DFT results

At the r2SCAN level, tetragonal Co6InN3 (P4/nmm) (remark: the magnetic order is undecided) shows a magnetic moment of 0.82 μB/atom.
According to r²SCAN+rVV10, monoclinic Hf2TeO6 (C2/c) has a magnetic moment of 0.00 μB/atom.
At the r²SCANh level, orthorhombic Li2GeO3 (lithium metagermanate) (Cmc21) shows a magnetic moment of 0.00 μB/atom.
At the r2SCAN level, tetragonal Sr8Co3Ga4CrAs4O12 (P-42m) shows a volume of 15.2 Å³/atom.
At the r2SCAN level, monoclinic MnAl3N4 (Cm) shows a density of 3.85 g/cm³, an energy above competing phases of 112 meV/atom and a cohesive energy of 5.40 eV/atom.
At the r2SCAN level, monoclinic LuGaO (Pc) shows a density of 9.18 g/cm³, an energy above competing phases of 80 meV/atom, a cohesive energy of 5.62 eV/atom and a states at Fermi level of 0.14 per eV per atom.
Measurements on NiS (R3m) find a volume of 13.96 Å³/atom (diffraction). At the r²SCAN+rVV10 level, tetragonal NiS (nickel(II) sulfide) (P42/mmc) (nonmagnetic calculation) shows a volume of 15.4 Å³/atom.
At the r2SCAN level, cubic K6BeSi8 (Pa-3) shows a magnetic moment of 0.00 μB/atom.
According to r2SCAN, the (201) surface of orthorhombic NiPt (Pmma) has a surface energy of 2.06 J/m2.
According to r2SCAN, monoclinic K3Mg3Mn2Zn7P9 (Cm) has a largest atomic moment of 3.95 μB, a magnetisation of 0.00 T and a lead of parallel spins over the best other order of -124 meV per magnetic atom.
At the r²SCAN+rVV10 level, cubic Te (tellurium) (Pm-3m) shows a magnetic moment of 0.00 μB/atom.
At the r²SCAN+U level, triclinic NiCoIr2O6 (P-1) shows a formation energy of -0.87 eV/atom.
At the r²SCAN+rVV10 level, Ag2TaXeF11 (Cm) shows a density of 5.46 g/cm³, an energy above competing phases of 32 meV/atom and a cohesive energy of 3.67 eV/atom.
At the r²SCAN+rVV10 level, monoclinic Si2Bi2Se (P2/m) shows a volume of 27.6 Å³/atom.
According to r²SCAN+rVV10, the (100) surface of PNF2 (Cmc21) has a surface energy of 0.11 J/m2.
According to r²SCAN+rVV10, AgZn3ScSe5 (P3m1) has a magnetic moment of 0.00 μB/atom.
According to r²SCAN+rVV10, tetragonal Cu2HfRuS5 (I-4) has a volume of 17.6 Å³/atom.
According to r2SCAN, monoclinic TiBN2 (P21) has a volume of 8.8 Å³/atom.
According to PBEsol, rhombohedral Lu2MoFe3 (R-3m) has a formation energy of -0.09 eV/atom.
At the r²SCAN+rVV10 level, orthorhombic Th3IrH4O4 (Amm2) shows a bulk modulus of 162 GPa.
According to r2SCAN, monoclinic HfMoRu (P21/m) has a density of 12.64 g/cm³, an energy above competing phases of 46 meV/atom, a cohesive energy of 6.63 eV/atom and a states at Fermi level of 0.30 per eV per atom.
At the r²SCAN with spin-orbit coupling in second variation level, Cr2Te3 (P-31c) shows an orbital moment of the most magnetic atom in r2SCAN of -0.003 μB.
In the lab, Mg3Bi2 (P-3m1) shows a shear modulus of 13.4 GPa (resonant ultrasound spectroscopy) and a Young's modulus of 36 GPa (by resonant ultrasound spectroscopy). At the r²SCAN+rVV10 level, alpha-magnesium bismuthide (P-3m1) shows a shear modulus of 19 GPa and a Young's modulus of 49 GPa.
According to r2SCAN, MgCr2S4 (Fd-3m) has a formation energy of -1.25 eV/atom.